Computed values

Formula	Space group	Case	Theory	Calculated band gap [eV]	expt.
PbGe3Se4	Pm	+3% biaxial strain in the (001) plane, other dimensions held	B3LYP	1.98	-
Ba2ZrTiO6	No. 123	+1.5% equibiaxial strain in (001)	HSE03	3.28	unstrained Ba2ZrTiO6 (alloy, Pm-3m): band gap 3.3 eV (diffuse reflectance)